{"compound": "Ag5Au5Pt2", "space_group": "Pmmm", "system": "uniaxially strained by -1% along [010]", "method": "r2SCAN", "lattice constant a [Å]": 4.063, "lattice constant b [Å]": 4.077, "lattice constant c [Å]": 12.28, "density [g/cm³]": 15.63, "mean distance to the nearest neighbour [Å]": 2.858, "shortest distance from Au to its first shell of neighbours [Å]": 2.833}
{"compound": "As3LiO8", "space_group": "C2/m", "method": "r2SCAN", "lattice constant a [Å]": 7.901, "lattice constant b [Å]": 5.285, "lattice constant c [Å]": 6.635, "density [g/cm³]": 4.320, "mean distance to the nearest neighbour [Å]": 1.721, "β of the conventional cell [°]": 93.62}
{"compound": "S2Se4Ti2W", "space_group": "P3m1", "system": "(0001)-plane biaxial strain: -2%", "method": "r²SCAN+D3(BJ)", "lattice constant a [Å]": 3.287, "lattice constant c [Å]": 19.67, "density [g/cm³]": 5.950, "mean distance to the nearest neighbour [Å]": 2.488, "shortest distance from W to its first shell of neighbours [Å]": 2.433, "longest distance from W to its first shell of neighbours [Å]": 2.434}
{"compound": "C4H6As10", "space_group": "P21/c", "system": "at 0.5 GPa", "method": "r²SCAN+D3(BJ)", "lattice constant a [Å]": 3.976, "lattice constant b [Å]": 15.40, "lattice constant c [Å]": 10.90, "density [g/cm³]": 4.001, "mean distance to the nearest neighbour [Å]": 1.688, "shortest distance from As to its first shell of neighbours [Å]": 1.509}
{"compound": "MnO6Y2Zn", "space_group": "C2/m", "system": "spin polarisation off", "method": "PBEsol", "lattice constant a [Å]": 9.169, "lattice constant b [Å]": 5.255, "lattice constant c [Å]": 5.361, "density [g/cm³]": 6.052, "mean distance to the nearest neighbour [Å]": 1.957}
{"compound": "Al3Hf3NiPt2", "space_group": "P-62m", "system": "uniaxially strained by +1.6% along [0001]", "method": "r2SCAN", "lattice constant a [Å]": 7.002, "lattice constant c [Å]": 3.560, "density [g/cm³]": 11.70, "mean distance to the nearest neighbour [Å]": 2.623, "shortest distance from Hf to its first shell of neighbours [Å]": 2.785, "longest distance from Hf to its first shell of neighbours [Å]": 3.080}
{"compound": "Pb3SrTa2O9", "space_group": "P-3m1", "method": "HSE06", "lattice constant a [Å]": 5.822, "lattice constant c [Å]": 8.040, "density [g/cm³]": 8.549, "mean distance to the nearest neighbour [Å]": 2.118}
{"compound": "CoGeIrSc", "space_group": "F-43m", "system": "pressurized to 5 GPa", "method": "r2SCAN", "lattice constant a [Å]": 6.080, "density [g/cm³]": 10.89, "mean distance to the nearest neighbour [Å]": 2.633, "shortest distance from Ge to its first shell of neighbours [Å]": 2.633, "longest distance from Ge to its first shell of neighbours [Å]": 2.633, "change in volume [%]": -2.655}
{"compound": "C3Hf4O", "space_group": "Cmmm", "method": "r2SCAN", "lattice constant a [Å]": 6.540, "lattice constant b [Å]": 9.196, "lattice constant c [Å]": 3.254, "density [g/cm³]": 13.00, "mean distance to the nearest neighbour [Å]": 2.276}
{"compound": "Cd2Hg4S3Se3", "space_group": "P1", "system": "(010)-plane biaxial strain: -1%", "method": "r2SCAN", "lattice constant a [Å]": 7.327, "lattice constant b [Å]": 7.443, "lattice constant c [Å]": 7.335, "density [g/cm³]": 6.879, "mean distance to the nearest neighbour [Å]": 2.575, "shortest distance from Se to its first shell of neighbours [Å]": 2.637}
{"compound": "ErKO2", "space_group": "R-3m", "system": "uniaxially strained by +0.8% along [0001]", "method": "PBEsol", "remark": "doubtful: the cells may be in different spin or electronic states, so their differences needn't come from the stated change", "lattice constant a [Å]": 3.419, "density [g/cm³]": 6.321, "mean distance to the nearest neighbour [Å]": 2.404, "shortest distance from K to its first shell of neighbours [Å]": 2.775, "longest distance from K to its first shell of neighbours [Å]": 2.775, "mean transverse strain [%]": -0.076, "experimental value": "unstrained ErKO2 (R-3m): a = 3.43, c = 18.58 Å; unstrained ErKO2 (α-NaFeO2 type, R-3m): density 6.25 g/cm³ (X-ray density)"}
{"compound": "TiSiGe", "space_group": "Fdd2", "system": "+2% uniaxial strain along [100]", "method": "r2SCAN", "lattice constant a [Å]": 5.009, "lattice constant b [Å]": 8.595, "lattice constant c [Å]": 8.425, "density [g/cm³]": 5.441, "mean distance to the nearest neighbour [Å]": 2.581, "shortest distance from Si to its first shell of neighbours [Å]": 2.580}